Computed values

When Sc$_2$GeO$_5$ in C2/c is calculated with r²SCAN, the mean atomic volume is 12.7 Å3/atom. Measurements on Sc2GeO5 (C2/c) find a volume of 12.69 Å³/atom (diffraction). We ran r²SCAN on TbMn$_6$Sn$_4$Ge$_2$ in P6/mmm and found that its mean atomic volume is 17.9 Å3/atom. We ran r2SCAN+rVV10 on Rh$_3$P$_2$ in P$\bar{4}$m2 and found that its mean atomic volume is 13.8 Å3/atom. When BaSr in Cmmm is calculated with r²SCAN, the mean atomic volume is 61.7 Å3/atom. When CeNi in Cmcm is calculated with r²SCAN, the mean atomic volume is 20.5 Å3/atom. When ThRhSi$_3$ in I4mm is calculated with r²SCAN, the mean atomic volume is 17.6 Å3/atom. When MgNi$_3$O$_6$ in P$\bar{1}$ is calculated with r²SCAN, the mean atomic volume is 10.1 Å3/atom. We ran r2SCAN+rVV10 on Mg$_7$Sn$_4$ in Immm and found that its mean atomic volume is 24.6 Å3/atom. When Ba4Zr3O10 in I4/mmm is calculated with r2SCAN+rVV10, the mean atomic volume is 15.6 Å3/atom. We ran r2SCAN+rVV10 on CaLa$_2$Se$_4$ in I$\bar{4}$2d and found that its mean atomic volume is 26.1 Å3/atom. We ran r²SCAN on Zn$_2$InCr$_3$S$_8$ in R$\bar{3}$m and found that its mean atomic volume is 18.8 Å3/atom. We ran r²SCAN on SiPN$_3$ in P2$_1$ and found that its mean atomic volume is 11.2 Å3/atom. We ran r²SCAN on cubic Laves phase HfNi$_2$ and found that its mean atomic volume is 13.5 Å3/atom. In experiments on it, the volume is 13.72 Å³/atom (diffraction). When Pr$_2$Zn$_7$Al in P$\bar{4}$m2 is calculated with r²SCAN, the mean atomic volume is 18.9 Å3/atom. When Zr$_2$BC in Cmcm is calculated with r²SCAN, the mean atomic volume is 13.5 Å3/atom. When Cu2BeSnS4 in I-4 is calculated with r2SCAN+rVV10, the mean atomic volume is 18.2 Å3/atom. We ran HSE on Cu2Te3 in C2/m and found that its mean atomic volume is 24.0 Å3/atom. When Dy$_2$V$_2$O$_7$ in Fd$\bar{3}$m is calculated with r²SCAN, the mean atomic volume is 11.3 Å3/atom. When La5SbTe4 in I4/mmm is calculated with r2SCAN+rVV10, the mean atomic volume is 33.9 Å3/atom. We ran HSE on YScO$_2$(O$_2$) in Cm and found that its mean atomic volume is 11.7 Å3/atom. We ran r²SCAN on Hf$_4$Se in P2/c and found that its mean atomic volume is 22.6 Å3/atom. When Ta4Nb3 in R-3m is calculated with r2SCAN+D4, the mean atomic volume is 17.9 Å3/atom. We ran HSE on Ba$_8$Zr$_3$Sb$_4$O$_{24}$ in I4/mmm and found that its mean atomic volume is 14.5 Å3/atom. When Li$_4$AlCr$_3$O$_8$ in P2/m is calculated with r2SCAN+U, the mean atomic volume is 8.6 Å3/atom.